Computed values

| Formula | Symmetry | System | Method | net spin moment [Bohr magnetons per atom] | experiment |
|---|---|---|---|---|---|
| trigonal MnFeCo4Ni2 | P3m1, #156 | under biaxial strain of -2% in the (0001) plane | WC | 1.05 | - |
| tetragonal LuPrSn6 | P4/mmm, #123 | - | DFT (r2SCAN) | 0.32 | - |
| hexagonal CsCrCl3 | P63/mmc, #194 | using the CsCuCl3 cell parameters | hybrid DFT (HSE06) | 0.80 | - |
| MnFeBi | P-62m | - | AM05 | 1.99 | - |
| triclinic Na5Cr2Ni4O12 | P-1, #2 | - | PBE+U | 0.39 | - |
| KCrS2 | R-3m | - | TASK | 0.75 | - |
| monoclinic Fe3Se4 | C2/m, #12 | - | DFT (PBEsol) | 0.42 | saturation moment per atom 0.1286 μB (powder, experimental value quoted from Lambert-Andron 1969) |
| rhombohedral Mn2PI | R-3m, #166 | using the Mn2PBr cell parameters | DFT (PBEsol) | 1.23 | - |
| Heusler MnNi2Ge | - | at 7.5 gigapascals | DFT (PBE) | 0.96 | - |
| orthorhombic CaCo2O3 | Pmmn, #59 | - | PBE+U | 0.00 | - |
| orthorhombic NaNiTi2O6 | C222, #21 | - | PBE+U | 0.30 | - |
| trigonal HfZrVTe6 | P3m1, #156 | - | DFT (LDA) | 0.13 | - |
| tetragonal SnVGe2 | P-4m2, #115 | - | hybrid DFT (HSE06) | 0.25 | - |
| tetragonal CoCu2 | I4/mmm, #139 | under biaxial strain of +2% in the (110) plane | WC | 0.53 | - |
| hexagonal MoVTe4 | P-6m2, #187 | under biaxial strain of +1.5% in the (0001) plane | DFT (PBE) | 0.14 | - |
| monoclinic La2MnNiO6 | P21/c, #14 | - | DFT (r2SCAN) | 0.50 | saturation moment per atom 0.439 μB (polycrystal, 5 K, magnetization up to 5 T) |